ZnNi2O4 [Imma, No. 74], uniaxial strain ∥ [100]: -0.75% by GGA-PBE → volume per atom 10 Å³ per atom
ordered Hf0.25Ti0.75N [P4/mmm, No. 123], (100) biaxial strain, ε = +1.5% by GGA-PBE → volume per atom 10 Å³ per atom
GeTiO3 [Amm2, No. 38] by GGA-PBE → volume per atom 13 Å³ per atom
CsRbSc2Se4 [C2/m, No. 12], uniaxial strain ∥ [001]: -0.5% by GGA-PBE → volume per atom 29 Å³ per atom
Nb2CN [P4/mmm] by GGA-PBEsol → volume per atom 11 Å³ per atom
AgCu5Sn2 [Pm, No. 6], uniaxial strain ∥ [100]: -1.5% by PET-OMAD-S (machine-learned potential) → volume per atom 15 Å³ per atom
ordered HgTe0.75Se0.25 [P-43m, No. 215] by PET-OMAD-S (machine-learned potential) → volume per atom 33 Å³ per atom
CuInSSe [I212121], -3% biaxial strain in the (001) plane by MACE-MPA-0 (machine-learned potential) → volume per atom 23 Å³ per atom
WTiSi4 [Cmme, No. 67] by r2SCAN meta-GGA → volume per atom 14 Å³ per atom
InGa5P3As3 [Cm, No. 8], (001) biaxial strain, ε = -1.5% by GFN1-xTB (tight binding) → volume per atom 23 Å³ per atom
cubic perovskite strontium zirconium trioxide, external pressure of 7.5 GPa by rigid-ion Morse (force field) → volume per atom 14 Å³ per atom; vs expt.: SrZrO3 (Pnma) at ambient pressure: volume = 13.79 Å³/atom (diffraction)
NbCo2 [Fd-3m, No. 227] by revTPSS → volume per atom 12 Å³ per atom; vs expt.: volume = 12.95 Å³/atom (diffraction)
ordered HgSe0.5Te0.5 [P-4m2, No. 115] by AM05 → volume per atom 32 Å³ per atom
BaPt5 [P6/mmm, No. 191], (11-20) biaxial strain, ε = -0.5% by GGA-PBEsol → volume per atom 19 Å³ per atom
Sb2PAs [P-4m2] by GGA-PBE → volume per atom 30 Å³ per atom
CsNiI3 [P63/mmc] by GGA-PBEsol → volume per atom 34 Å³ per atom; vs expt.: volume = 36.41 Å³/atom (100 K, diffraction)
In2NSb [Cm, No. 8], uniaxial strain ∥ [100]: -2.4% by PET-MAD-S 1.6 (machine-learned potential) → volume per atom 23 Å³ per atom
MnNi2SeO6 [R3, No. 146] by PBE+U → volume per atom 10 Å³ per atom
rutile germanium(IV) oxide [P42/mnm, No. 136], (001) biaxial strain, ε = +1% by PET-OMat-S (machine-learned potential) → volume per atom 10 Å³ per atom; vs expt.: unstrained GeO2 (P42/mnm): volume = 9.23 Å³/atom (diffraction)
wurtzite Si0.5Ge0.5 by MACE-MPA-0 (machine-learned potential) → volume per atom 22 Å³ per atom
InGa2P3 [Imm2, No. 44] by GGA-PBEsol → volume per atom 22 Å³ per atom
Ba4Bi3 [I-43d, No. 220] by vdW-DF-C09 → volume per atom 41 Å³ per atom; vs expt.: volume = 41.94 Å³/atom (diffraction)
LiNbO3-type zinc tin trioxide [R3c, No. 161] by GGA-PBEsol → volume per atom 11 Å³ per atom
VN [P63/mmc] by GGA-PBE → volume per atom 9 Å³ per atom; vs expt.: VN (Fm-3m): volume = 8.82 Å³/atom (293 K, diffraction)
cubic caesium lead bromide [Pm-3m, No. 221], (111) biaxial strain, ε = +3% by PET-OMat-S (machine-learned potential) → volume per atom 44 Å³ per atom; vs expt.: unstrained CsPbBr3 (Pm-3m): volume = 40.45 Å³/atom (diffraction)
ZrS2 (zirconium disulphide) [P-3m1, No. 164] by DFT-LDA → volume per atom 21 Å³ per atom
Zn3O2Se [P-6m2], at 5 GPa by GGA-PBEsol → volume per atom 14 Å³ per atom
NbO2 [I41/amd], -3% biaxial strain in the (001) plane by GGA-PBEsol → volume per atom 11 Å³ per atom; vs expt.: unstrained NbO2 (I41/a): volume = 11.72 Å³/atom (diffraction)
Ag3In2Sn [P4/mmm, No. 123], uniaxial strain ∥ [100]: +0.75% by r2SCAN meta-GGA → volume per atom 21 Å³ per atom
AuBiO2 [P4mm, No. 99] by PBE+D4 → volume per atom 16 Å³ per atom
ordered Ge0.5Si0.5C [P3m1, No. 156], (0001) biaxial strain, ε = -1% by GGA-PBE → volume per atom 11 Å³ per atom
PbZrO3 (lead(II) zirconate) [Amm2, No. 38], uniaxial strain ∥ [100]: -0.8% by GGA-PBE → volume per atom 15 Å³ per atom; vs expt.: unstrained PbZrO3 (Amm2): volume = 14.36 Å³/atom (diffraction)